CI2Y2 (space group #164); rev-vdW-DF2; bulk modulus K: 37 GPa
As4Ga3In3P2 (space group #156); PET-MAD-S 1.6 (machine-learned potential); bulk modulus K: 62 GPa
Li2MoS4 (space group #227); PBEsol; bulk modulus K: 36 GPa
gallium vanadate (space group #30); PBEsol; bulk modulus K: 192 GPa
zirconium diselenide (space group #166), in the unit cell of SnSe2; r2SCAN+D3(BJ); bulk modulus K: 30 GPa
MnSi (space group Pm-3m); PBEsol; bulk modulus K: 250 GPa [expt.: MnSi (P213): bulk modulus = 167 GPa (X-ray diffraction in a diamond anvil cell)]
CdPbS4Sn2 (space group #65); PET-OMat-S (machine-learned potential); bulk modulus K: 57 GPa
Co3Fe3Ni5Pd (space group #25); PET-OMat-S (machine-learned potential); bulk modulus K: 162 GPa
Li7Sn (space group #2), in the unit cell of Li7Al; r²SCAN; bulk modulus K: 22 GPa
In2MgN4Sn (space group #121), in the unit cell of MgIn2GeN4; PET-OMat-S (machine-learned potential); bulk modulus K: 169 GPa
GeNi4TiZn2 (space group #123); r²SCAN; bulk modulus K: 175 GPa
In4MnPd5 (space group #123), in the unit cell of Mg4MnPd5; r²SCAN; bulk modulus K: 206 GPa